According to r2SCAN, Li3CuO3 (space group P42/mnm, tetragonal) has a volume of 9.5 Å³/atom.
At the r2SCAN level, sigma-Ta2Al shows a volume of 17.0 Å³/atom.
According to r2SCAN+rVV10, La(CN2)F (space group Cmcm, orthorhombic) has a volume of 13.1 Å³/atom.
According to r2SCAN, CaAg2Zn3 (space group Cmmm) has a volume of 18.5 Å³/atom.
According to r2SCAN, BaCu4Ge2 (space group R-3m, rhombohedral) has a volume of 18.0 Å³/atom.
At the r2SCAN level, BiGaO4 (space group Cmmm, orthorhombic) shows a volume of 11.8 Å³/atom.
According to r2SCAN, FeCu3Al6 (space group P3m1, trigonal) has a volume of 14.4 Å³/atom.
According to r2SCAN, VFeH (space group Pmma, orthorhombic) has a volume of 8.9 Å³/atom.
At the LDA level, Ti3SnO (space group Cmcm, orthorhombic) shows a volume of 14.1 Å³/atom.
Experimentally, Ni2B (I4/mcm) has a volume of 8.82 Å³/atom (diffraction). At the r2SCAN level, Ni2B (space group I4/mcm, tetragonal) shows a volume of 8.5 Å³/atom.
At the r2SCAN level, ZrAu4 (space group Pnma, orthorhombic) shows a volume of 18.1 Å³/atom.
As measured, Sr2Cu2CoO2S2 (I4/mmm) has a volume of 15.68 Å³/atom (diffraction). According to r2SCAN+rVV10, Sr2Cu2CoO2S2 (space group I4/mmm, tetragonal) has a volume of 15.3 Å³/atom.
At the r2SCAN+rVV10 level, NaInAl2Te4 (space group I422) shows a volume of 29.4 Å³/atom.
At the OFR2 level, V6PtGe (space group Pm-3) shows a volume of 13.3 Å³/atom.
At the r2SCAN level, LaNi2Ga5 (space group Immm, orthorhombic) shows a volume of 16.8 Å³/atom.
At the r2SCAN level, InWO4 (space group Cmmm, orthorhombic) shows a volume of 12.1 Å³/atom.
At the r2SCAN+rVV10 level, Na24Er7GaBr48 (space group P-1, triclinic) shows a volume of 28.1 Å³/atom.
At the r2SCAN level, LaCu3Se3 (space group P-31m, trigonal) shows a volume of 21.2 Å³/atom.
At the r2SCAN+rVV10 level, PdSiS3 (space group C2/m, monoclinic) shows a volume of 20.7 Å³/atom.
According to r2SCANh, Cu16In8GaAl7Se16S16 (space group P1, triclinic) has a volume of 21.3 Å³/atom.
According to r2SCAN, Ta4FeCu (space group P4/mcc, tetragonal) has a volume of 15.8 Å³/atom.
At the r2SCAN level, Dy4Pd3AgBi4 (space group P-43m) shows a volume of 25.2 Å³/atom.
At the r2SCAN level, AuO (space group C2/m, monoclinic) shows a volume of 15.9 Å³/atom.
According to r2SCAN+rVV10, PdInSb (space group P42/mmc) has a volume of 22.4 Å³/atom.
At the r2SCAN+U level, GaVMoO7 (space group P-1, triclinic) shows a volume of 14.0 Å³/atom.
According to r2SCAN, Zr8O2N3 (space group C2/m) has a volume of 14.8 Å³/atom.
At the r2SCAN level, GdCo3GaB (space group P6/mmm) shows a volume of 12.8 Å³/atom.
According to r2SCAN, LuScSiO5 (space group C2/c, monoclinic) has a volume of 12.1 Å³/atom.
At the r2SCAN level, Co3Ga2 (space group P4/mmm, tetragonal) shows a volume of 11.6 Å³/atom.
According to HSE06+D3, Dy3Al5O12 (space group Ia-3d) has a volume of 10.5 Å³/atom.
At the r2SCAN+rVV10 level, MgAs2 (space group C2/m, monoclinic) shows a volume of 20.5 Å³/atom.
At the HSEsol level, Cd4ZnO5 (space group R3m, rhombohedral) shows a volume of 14.9 Å³/atom.